DFT results

hexagonal ScC2 in P6/mmm
functional: r2SCAN
cell volume per atom: 8.4 Å³/atom

monoclinic B2AsP in Cm
functional: HSE06
E_form: -0.28 eV/atom

rhombohedral Ti2V3Mn in R-3m
functional: HSE06
average DOS within approximately ±0.2 eV of the Fermi level: 0.831 states/eV per atom

trigonal NaInSiF6 in P312
functional: PBEsol
remark: without LO-TO splitting
top zone-centre optical mode: 680 cm⁻¹

monoclinic Ga2AlP2Sb in Cm
functional: LDA
effective mass of electrons: 0.24 m0

cubic ordered Ta0.5Nb0.5V2 in F-43m
functional: r2SCAN
remark: doubtful
electron-phonon coupling strength λ: 1.417
electron mean free path at 300 K: 1.445 nm

rhombohedral InGa3AlN5 in R3m
functional: rev-vdW-DF2
effective mass of electrons: 0.15 m0

Ba2Ga2O5 in Imma
functional: r2SCAN
remark: doubtful
harmonic average of the effective mass of holes over crystal directions: 1.876 m0

trigonal WMo3SSe7 in P3m1, under an applied pressure of 4.5 GPa
functional: HSE06+D3(BJ)
calculated minimum direct band gap: 1.567 eV

Zr2Co in I4/mcm
functional: MS1
average DOS within approximately ±0.4 eV of the Fermi level: 1.042 states/eV per atom

KMg4Bi3 in R-3m
functional: LDA
polycrystalline shear modulus in the Voigt-Reuss-Hill approximation: 16.83 GPa
Hill Young's modulus EH: 42.16 GPa
elastic constant C11: 59.04 GPa
elastic constant C12: 25.06 GPa
elastic constant C13: 14.13 GPa
elastic constant C33: 39.52 GPa

rhombohedral Zr2VFe3 in R-3m
functional: MS-PBEl
remark: doubtful
calculated energy gap: 0.00 eV

TaOBr2I in C2/m
functional: PBEsol
remark: doubtful
effective mass of electrons: 2.91 m0

tetragonal Fr2AsCl5 in I4mm, +1.5% equibiaxial strain in (001)
functional: r2SCAN
cell volume per atom: 37.5 Å³/atom

rhombohedral Co3Ge2 in R-3m
functional: HSE06
remark: doubtful: it relaxed to a cell whose proportions differ from the given one's by over 8%
average DOS within approximately ±0.2 eV of the Fermi level: 0.403 states/eV per atom
DOS spin polarization near EF: -35.92 %
largest local spin magnetic moment μ_spin: 1.898 μ_B

Na3HgF6 in R3, at 4 GPa
functional: HSE12s
cell volume per atom: 13.3 Å³/atom

Sr3Y2Ag2O5Se2 in I4/mmm
functional: HSE06
calculated energy gap: 2.13 eV

orthorhombic SrCaMgP2 in Cmc2_1
functional: HSE06
harmonic average of the effective mass of holes over crystal directions: 0.481 m0

HfSiO4 in I41/amd
functional: r2SCAN
unit cell dimension a: 6.582 Å
c: 5.972 Å
mass density: 6.947 g/cc
mean nearest-neighbour distance: 1.705 Å
shortest bond length from Hf to its first coordination sphere: 2.117 Å
maximum first-shell Hf–neighbour separation r_max: 2.264 Å
measured: a = 6.572, c = 5.963 Å (zircon), density 6.95 g/cm³ (zircon type (hafnon), synthetic)

wolframite-type MgMoO4
functional: MACE-MPA-0 (machine-learned potential)
remark: without LO-TO splitting
top zone-centre optical mode: 838 cm⁻¹

tetragonal Ti2RuZn in P4/mmm, under uniaxial strain of +1% in the [001] direction
functional: PBEsol
average DOS within approximately ±0.2 eV of the Fermi level: 0.444 states/eV per atom
mean Fermi velocity ⟨vF⟩: 3.252 10⁵ m/s
energy relative to the unstrained structure: 0.570 meV atom⁻¹
uniaxial stress σ (positive in tension): 1.169 GPa

tetragonal PdAgSn4 in P4/mmm
functional: r2SCAN+SOC
cell volume per atom: 24.0 Å³/atom

orthorhombic CuCrO2 in Cmcm, under an applied pressure of 3 GPa
functional: r2SCAN
maximum zone-centre vibrational frequency of the computational cell: 757.2 cm⁻¹
largest local spin magnetic moment μ_spin: 2.537 μ_B
measured: CuCrO2 (R-3m) at ambient pressure: ordered moment 2.8 μB (single crystal, for Cr, 5 K, neutron diffraction)

tetragonal InGa3P2Sb2 in P-4m2
functional: r2SCANh
calculated minimum direct band gap: 0.822 eV